* SbSeI (space group Pnma, No. 62): PBE+D3(BJ) volume per atom 31 Å3/atom; vs measured: volume = 31.15 Å³/atom (diffraction)
* TiTaRu2 (space group P4/mmm), (110) surface, 4.3 Å film: DFT (PBEsol) (remark: doubtful) density of electronic states g(E) within roughly 0.2 eV on either side of the Fermi level 0.803 states/eV per atom
* AlMn2Sb, (100)-oriented film, ~10 Å thick, indexed on the ordered crystal's axes, outermost Sb replaced by Bi: DFT (PBE) E_vac − EF 4.0 eV
* Cu6RhIr (space group P-6m2, No. 187): DFT (PBEsol) density of electronic states g(E) within roughly 0.4 eV on either side of the Fermi level 0.827 states/eV per atom
* Heusler TiRu2Al (space group Fm-3m), V substituting for Ti, 1 in 8: DFT (r2SCAN) (remark: doubtful) density of electronic states g(E) within roughly 0.4 eV on either side of the Fermi level 0.655 states/eV per atom
* Al3Nb, (100)-oriented film, ≈8 Å thick, Al → W substitution at the outermost Al sites: rSCAN density of electronic states g(E) within roughly 0.2 eV on either side of the Fermi level 0.692 states/eV per atom
* TiTaSi2 (space group P-6m2), neutral Si vacancy, 36-atom cell, from the pure elements: DFT (PBEsol) (remark: doubtful) E_form 2.3 eV
* Al3Sb2P (space group I-4m2, No. 119): hybrid DFT (HSE06) calculated lowest direct bandgap 1.524 eV
* Ni3Fe2 (space group R-3m, No. 166): DFT (PBEsol) magnetic moment 1.4 μB/atom; vs measured: Fe0.4Ni0.6 (alloy, Fm-3m): saturation moment per atom = 1.45 μB
* GaIn2ScN4 (space group R-3m, No. 166): DFT (PBEsol) cell length a 3.195 Å, lattice parameter c 31.02 Å, mass density 7.274 g/cm^3, average nearest-neighbour interatomic distance 2.226 Å, minimum interatomic distance 2.180 Å
* PtSnS4 (space group C2/m, No. 12), nanosheet, 3-layer slab: DFT-LDA calculated band-gap energy 0.8 eV
* Mn2CrO6, nanosheet: hybrid DFT (HSE06) electron affinity 7.2 eV
* corundum-type In2O3(0001) surface (space group R-3c, No. 167), 4.9 Å thin film: DFT (PBE) surface formation energy 1.1 J m⁻²
* AlIn3AsP2Sb (space group Ima2, No. 46): DFT (r2SCAN) mass density 4.806 g/cm^3, average nearest-neighbour interatomic distance 2.512 Å, cell length a 8.526 Å, lattice constant b 8.484 Å, lattice parameter c 12.04 Å, avg. distance from P to its 4 NNs 2.557 Å
* Sn4Co3Au (space group P2/m, No. 10): DFT (PBEsol) mass density 9.930 g/cm^3, average nearest-neighbour interatomic distance 2.544 Å, cell length a 5.225 Å, lattice constant b 3.910 Å, lattice parameter c 6.948 Å, β angle of the conventional unit cell 90.92 °
* BiSb5Te6 (space group P3m1), I substituting for Te (site 1 of 6), 1 in 18: PBE+D3(BJ) calculated E_gap (HOMO-LUMO) 0.000 eV
* ScCl3 (space group R-3, No. 148), nanosheet, thickness 1 layer: PBE+D3(BJ) energy of cleavage 0.2 J m⁻²
* Ti3S5Se (space group P3m1, No. 156), bromine-on-sulfur substitution (Br_S) (site 2 of 5), substitution level 1/20: PBE+D3(BJ) density of electronic states g(E) within roughly 0.4 eV on either side of the Fermi level 0.287 states/eV per atom
* GeP (space group C2/m, No. 12), nanosheet, 2-layer slab: HSE06@PBE calculated band-gap energy 1.3 eV; vs measured: bulk GeP (C2/m): band gap = 0.9 eV
* NaCuO (space group I4/mmm), Ni substituting for Cu, 1 in 12: DFT (PBEsol) highest spin moment of any atom 0.749 Bohr magnetons
* Al2CS(11-20) surface (space group R3m, No. 160), 8.5 Å thin film: DFT-LDA density of electronic states g(E) within roughly 0.2 eV on either side of the Fermi level 0.240 states/eV per atom
* Ge4SnSiN8 (space group Pm, No. 6): PET-OMAD-S (machine-learned potential) formation energy per atom -0.2 eV/atom
* GeSi4C (space group P3m1), neutral C vacancy, 24-atom cell, from the pure elements: SevenNet-l3i5 (machine-learned potential) E_form -1.0 eV
* Ni3O4 (space group Fd-3m): CHGNet 0.3.0 (machine-learned potential) volume per atom 10 Å3/atom